With DFT (LDA), we obtain for Ge2SnS3 (space group P-3m1) (remark: without LO-TO splitting) a maximum zone-center phonon frequency (no LO-TO splitting) of 258 1/cm. With PBEsol+U+SOC, we obtain for CmO2 (space group Fm-3m) (remark: doubtful) an electronic density of states near the Fermi level (within about 0.2 eV) of 0.519 states/eV per atom. With DFT-PBEsol, we obtain for TlPd5Sb (space group P4/mmm) an electronic density of states near the Fermi level (within about 0.2 eV) of 0.187 states/eV per atom. In the lab, C14H12F12I2N2 (P-1) shows a = 5.241, b = 9.739, c = 10.387 Å (single crystal, 90 K, single-crystal XRD, on the paper's own axes). Calculations on C14H12F12I2N2 (space group P-1) with r2SCAN+D3(BJ) yield a cell parameter a of 5.148 angstrom, a b of 9.672 angstrom, a c of 10.36 angstrom, a ρ of 2.320 g cm⁻³, an average nearest-neighbour interatomic distance of 1.258 angstrom and a minimum first-shell coordination distance d_min of I of 2.170 angstrom. Calculations on FeUAs2 (space group P4/nmm) (uniaxial strain ε = +1% along [100]) with DFT-PBEsol yield a volume per atom of 16.6 Å^3/atom. Calculations on Ti2W3Si2C7 (space group R3m) (uniaxial strain ε = +2% along [0001]) with PET-OMat-S (machine-learned potential) yield a volume per atom of 12.4 Å^3/atom. With DFT (r2SCAN), we obtain for Ni4Ti3Ge2Si2 (space group Immm) an electronic density of states near the Fermi level (within about 0.4 eV) of 0.509 states/eV per atom. With r2SCAN+rVV10, we obtain for Al8Ga4PtNiLa2 (space group I4/mmm) a volume per atom of 18.3 Å^3/atom.